{"formula": "epsilon-TiH2", "sg": "I4/mmm", "measured": "bulk modulus = 142 GPa (powder, synchrotron X-ray diffraction to 90 GPa)", "xc": "PBEsol, Reuss's bound at 300 K", "Reuss bulk modulus at 300 K by PBEsol [GPa]": 133}
{"formula": "β-Er2Si2O7", "xc": "PBEsol, Reuss's bound at 300 K", "Reuss bulk modulus at 300 K by PBEsol [GPa]": 147}
{"formula": "Ga5Zn6Ca3", "sg": "#71", "xc": "PBEsol, Reuss's bound at 300 K", "Reuss bulk modulus at 300 K by PBEsol [GPa]": 58.3}
{"formula": "Nb2Zr3Si3C", "sg": "#193", "xc": "PBEsol, Reuss's bound at 300 K", "Reuss bulk modulus at 300 K by PBEsol [GPa]": 177}
{"formula": "PdRhLuGe2", "sg": "#119", "xc": "PBEsol, Reuss's bound at 300 K", "Reuss bulk modulus at 300 K by PBEsol [GPa]": 127.9}
{"formula": "Y3Rh2B14", "sg": "P2/m", "xc": "PBEsol, Reuss's bound at 300 K", "Reuss bulk modulus at 300 K by PBEsol [GPa]": 192.4}
{"formula": "AcRu2Si2", "sg": "I4/mmm", "xc": "PBEsol, Reuss's bound at 300 K", "Reuss bulk modulus at 300 K by PBEsol [GPa]": 107}
{"formula": "MgYb3", "sg": "#221", "xc": "PBEsol, Reuss's bound at 300 K", "Reuss bulk modulus at 300 K by PBEsol [GPa]": 23}
{"formula": "Ir3Mg2Ge", "sg": "#194", "xc": "PBEsol, Reuss's bound at 300 K", "Reuss bulk modulus at 300 K by PBEsol [GPa]": 177}
{"formula": "MoAsP", "sg": "#36", "xc": "PBEsol, Reuss's bound at 300 K", "Reuss bulk modulus at 300 K by PBEsol [GPa]": 170}
{"formula": "Rh4Mg3As", "sg": "#229", "xc": "PBEsol, Reuss's bound at 300 K", "Reuss bulk modulus at 300 K by PBEsol [GPa]": 148.2}
{"formula": "SnZrHf2N", "sg": "#63", "xc": "PBEsol, Reuss's bound at 300 K", "Reuss bulk modulus at 300 K by PBEsol [GPa]": 146}